At the PBE0 level, ScAlCO (P63mc) shows a theoretical energy band gap of 2.90 eV.
According to HSE06, Cu$_{2}$GeS$_{3}$ (C222$_{1}$) has a theoretical energy band gap of 1.44 eV. In experiments on Cu2GeS3 (Cc), the band gap is 1.59 eV (exciton photoluminescence).
According to HSE06, MgRb$_{2}$GeBr$_{6}$ (P2$_{1}$) has a theoretical energy band gap of 3.14 eV.
According to HSE06, CsCl-type LiCl has a theoretical energy band gap of 5.75 eV. Experiment gives LiCl (NaCl structure, Fm-3m) a band gap of 9.5 eV (approximate value).
At the r2SCANh level, TiSr$_{2}$GeO$_{6}$ (Fm$\bar{3}$m) shows a theoretical energy band gap of 4.10 eV.
According to HSE06 with spin-orbit coupling, CdCN$_{2}$ (R$\bar{3}$m) has a theoretical energy band gap of 3.63 eV.
According to DD-r2SCANH with spin-orbit coupling, TlLi$_{2}$CsCl$_{4}$ (P$\bar{4}$m2) has a theoretical energy band gap of 5.97 eV.
According to HSE06, SnCdLi$_{2}$Te$_{4}$ (I$\bar{4}$) has a theoretical energy band gap of 1.82 eV.
At the DD-r2SCANH with spin-orbit coupling level, orthorhombic LaBO$_{3}$ shows a theoretical energy band gap of 8.09 eV.
At the r²SCAN level, CuPdMgLa$_{5}$ (Amm2) shows a theoretical energy band gap of 0.00 eV.
According to HSE06, northupite (Na$_{3}$MgC$_{2}$O$_{6}$Cl) has a theoretical energy band gap of 6.05 eV.
According to HSE06, NiCo$_{2}$P$_{6}$ (P2$_{1}$/c) has a theoretical energy band gap of 0.00 eV.
According to r2SCAN+rVV10, PdNa$_{2}$Cl$_{4}$ (Cmmm) has a theoretical energy band gap of 0.54 eV.
According to HSE06, BeK$_{4}$P$_{2}$ (R$\bar{3}$m) has a theoretical energy band gap of 1.82 eV.
At the HSE06 with spin-orbit coupling level, AuCsP (Cmce) shows a theoretical energy band gap of 1.37 eV.
According to r²SCAN, K2TeO3 (P-3) has a theoretical energy band gap of 3.91 eV.
According to r²SCAN, WHg$_{2}$O$_{4}$ (P2/c) has a theoretical energy band gap of 2.38 eV.
According to HSE06, W$_{2}$BaTl$_{2}$O$_{8}$ (R$\bar{3}$m) has a theoretical energy band gap of 5.05 eV.
At the r2SCAN+rVV10 level, Ag2GaBSe4 (Pc) shows a theoretical energy band gap of 1.44 eV.
At the HSE06 level, CsN$_{3}$ (C2/m) shows a theoretical energy band gap of 5.53 eV.
At the HSE06 level, laurionite (PbOHCl) shows a theoretical energy band gap of 4.44 eV.
At the r²SCAN level, ThZnPN (P4/nmm) shows a theoretical energy band gap of 0.63 eV.
According to HSE06, AlCsAs$_{2}$O$_{7}$ (P2$_{1}$/c) has a theoretical energy band gap of 5.45 eV.
According to HSE06, SrBrCl (Pnma) has a theoretical energy band gap of 5.88 eV.
According to HSE06, MgPbO$_{3}$ (R$\bar{3}$) has a theoretical energy band gap of 2.54 eV.
At the HSE06 level, CsTa2HO5 (I41md) shows a theoretical energy band gap of 4.71 eV.
At the HSE06 level, TiLi$_{2}$O$_{3}$ (Pmmn) shows a theoretical energy band gap of 4.35 eV.
According to DD-r2SCANH with spin-orbit coupling, Sr3BiN (Pm-3m) has a theoretical energy band gap of 0.81 eV. In experiments on Sr3BiN (Pm-3m), the optical gap is 0.89 eV (at an unstated temperature, by diffuse reflectance, on a powder).
According to HSE06, NaRbGe$_{2}$I$_{6}$ (P1) has a theoretical energy band gap of 2.50 eV.
According to r²SCAN, CdO (P4$_{2}$/mnm) has a theoretical energy band gap of 0.17 eV. Experimentally, CdO (Fm-3m) has an optical gap of 2.5 eV (direct).
At the HSE06 level, Bi$_{2}$Te$_{3}$ (P$\bar{3}$m1) shows a theoretical energy band gap of 1.06 eV. In the lab, Bi2Te3 (phase not stated) shows a band gap of 0.15 eV (approximate value).
According to HSE06, α-NaBH$_{4}$ (F$\bar{4}$3m) has a theoretical energy band gap of 7.89 eV.